DFT results

Crystal & Space group & System & Method & Calculated smallest direct gap [eV] & experiment \\
\hline
2H-GaP & - & under +1.8% shear between [0001] and [11-20] & PBE0 & 2.882 & GaP (P63mc): band gap = 2.19 eV (nanostructure, film, 10 K, photoluminescence excitation) \\
rhombohedral YCdInO$_4$ & R3m, No. 160 & with the lattice vectors of ScCdInO$_4$ & HSE06 & 2.928 & - \\
Ag2TaNbO6 & R3 & - & optB86b-vdW & 1.761 & - \\
InS & - & sheet & HSE06@PBE & 2.906 & - \\
high cristobalite (SiO$_2$) & - & - & HSE06@PBE & 7.181 & SiO2 (P42/mnm): optical gap = 8.75 eV (single crystal, 290 K, optical absorption threshold) \\
tetragonal CdSn$_2$ZnO$_4$ & P4mm, No. 99 & under 3 GPa pressure & HSE06@PBE & 1.685 & - \\
trigonal ordered Ge$_{0.5}$Si$_{0.5}$O$_2$ & P-3m1, No. 164 & under 6 GPa pressure & PBE+D3 & 4.149 & - \\
trigonal Cu$_2$InAlO$_4$ & P-3m1, No. 164 & ε$_{biax}$ = +2% in the (10-10) plane, all other strains zero & HSEsol & 3.018 & - \\
SnSiSSe$_3$ & - & 2D sheet, biaxially strained in plane by +2.4% & HSE06 & 1.346 & - \\
HfSSe & P21/m & +1.6% uniaxial strain along [001], other dimensions held & GW (G0W0 from PBE) & 1.522 & - \\
rhombohedral ordered Y$_2$S$_{1.5}$Te$_{1.5}$ & R3m, No. 160 & with the lattice vectors of Bi$_4$S$_3$Te$_3$ & LDA & 1.034 & - \\
trigonal In$_3$GaTe$_2$Se$_2$ & P3m1, No. 156 & - & PBE+D3(BJ) & 0.206 & - \\